First-principles data

* monticellite (calcium magnesium orthosilicate): r2SCAN mean atomic volume 12 Å3/atom; vs experiment: volume = 12.24 Å³/atom (diffraction)